Calculated properties

When Nb4TaZrN6 in Cm is calculated with PET-MAD-S 1.6 (machine-learned potential), the formation energy from the elements is -1.42 eV/atom. When MoP2 in C2/m is calculated with LAK (remark: doubtful: it includes the strain energy of another functional's geometry), the formation energy from the elements is -0.39 eV/atom. We ran PBE on alpha-PbF2 in Pnma and found that its formation energy from the elements is -2.36 eV/atom. Measurements on it find a formation enthalpy of -664 kJ/mol (orthorhombic). We ran PBE+D3(BJ) on In2GaTe4 in P3m1 and found that its formation energy from the elements is -0.20 eV/atom. We ran PET-OMat-S (machine-learned potential) on SnZrS4 in C2/m (remark: doubtful: it includes the strain energy of another functional's geometry) and found that its formation energy from the elements is -0.89 eV/atom. We ran PBE on LiVO3 in C2/c and found that its formation energy from the elements is -2.36 eV/atom. We ran PET-MAD-S 1.6 (machine-learned potential) on hexagonal WN in P-6m2 and found that its formation energy from the elements is -0.19 eV/atom. In the lab, WN (P-6m2) shows a formation enthalpy of -24.5 kJ/mol (δ, WC-type, 298 K). We ran PBE on GaAlIn3P5 in Cm and found that its formation energy from the elements is -0.33 eV/atom. We ran LDA on SnGe2SiO8 in Pmmn (remark: doubtful: it includes the strain energy of another functional's geometry) and found that its formation energy from the elements is -2.28 eV/atom. We ran PBE on B2 TiCo in Pm-3m and found that its formation energy from the elements is -0.40 eV/atom. Measurements on it find a formation enthalpy of -82.6 kJ/mol, or -0.428 eV/atom (298 K, direct synthesis calorimetry). When rock-salt TiC in Fm-3m is calculated with PBEsol (remark: doubtful: it includes the strain energy of another functional's geometry), the formation energy from the elements is -0.92 eV/atom. In experiments on it, the formation enthalpy is -184.1 kJ/mol (298.15 K, oxygen bomb calorimetry). When Ga2SSe in P-6m2 is calculated with PBE+D3(BJ), the formation energy from the elements is -0.64 eV/atom.